Calculated properties

Formula & Symmetry & Case & Theory & Remark & Result & experiment \\
\hline
orthorhombic W-Co-Cu-Al compound WCoCuAl & Pmm2, orthorhombic & - & MACE-MPA-0 (machine-learned potential) & doubtful: it relaxed to a cell whose proportions differ from the given one's by over 8%; without LO-TO splitting & highest-frequency Γ mode without LO–TO splitting 305 cm^-1 & - \\
Mg6Zn2CN & P4/mmm & +0.8% biaxial strain in the (100) plane & DFT-PBE & - & c 8.780 angstrom; D$_{calc}$ 3.017 g/cm³; average nearest-neighbour interatomic distance 2.344 angstrom; minimum distance from N to its nearest neighbors 2.163 angstrom; maximum first-shell N–neighbour separation r$_{max}$ 2.193 angstrom; ε$_{zz}$ (z normal to the (100) plane) -0.547 % & - \\
monoclinic tungsten molybdenum oxide WMoO$_{4}$ & Cm, monoclinic & at 4.5 gigapascals & GW (G0W0 from PBE) & - & calculated minimum direct energy gap 2.085 eV & - \\
MoW2 & Fmmm & - & LAK & - & average volume per atom 16.2 A^3/atom & - \\
KFe2BiAs & I4mm & +1.5% biaxial strain in the (100) plane & DFT-PBEsol & doubtful & total energy per atom referenced to zero strain -1.295 meV/atom & - \\
orthorhombic hafnium niobium oxide HfNb$_{3}$O$_{8}$ & Immm, orthorhombic & - & MACE-MPA-0 (machine-learned potential) & without LO-TO splitting & highest-frequency Γ mode without LO–TO splitting 567 cm^-1 & - \\
rhombohedral aluminum gallium oxide Al$_{3}$GaO$_{6}$ & R3, rhombohedral & - & DFT (LDA) & - & effective mass of electrons 0.40 m_e & - \\
TaW2MoN4 & P-3m1 & -2.4% biaxial strain in the (0001) plane & DFT-r2SCAN & - & average volume per atom 9.9 A^3/atom & - \\
Ni3Au & Pm-3m & - & WC & doubtful: the pseudopotential, basis or grid may have caused an error; without LO-TO splitting & highest-frequency Γ mode without LO–TO splitting 230 cm^-1 & - \\
MgRuP2 & R3m & - & DFT (LDA) & - & DOS near E$_{F}$ (about ±0.2 eV) 0.815 states/eV per atom; ⟨v$_{F}$⟩ 3.609 10⁵ m/s & - \\
Pb2MnMoO6 & C2/m & - & PBE+U & - & formation energy from the elements -1.85 eV per atom & - \\
NbSnS4 & - & sheet, +1.5% uniaxial strain in its plane, at right angles to a shortest lattice vector & DFT (LDA) & - & DOS near E$_{F}$ (about ±0.2 eV) 0.439 states/eV per atom; total energy per atom referenced to zero strain 1.803 meV/atom; uniaxial membrane stress (negative in compression) 1.044 N/m & - \\
TiSiC2 & R3m & +1% biaxial strain in the (0001) plane & DFT-PBEsol & doubtful & effective mass of electrons 0.77 m_e & - \\
CuSe & Cmcm & - & vdW-DF-C09 & - & average volume per atom 19.5 A^3/atom & CuSe (P63/mmc): volume 19.31 Å³/atom (diffraction) \\
SnS & - & sheet, +3.2% uniaxial strain along a shortest lattice vector, other dimensions held & DFT-PBEsol & doubtful: the k-points may have missed a band edge, or a crossing of bands & IP 4.65 eV & - \\
WC-type MoP & - & -2% [11-20] uniaxial strain & DFT-PBEsol & - & minimum optical phonon frequency ω$_{min}$ at the Γ point (imaginary modes negative) 413.3 cm^-1 & - \\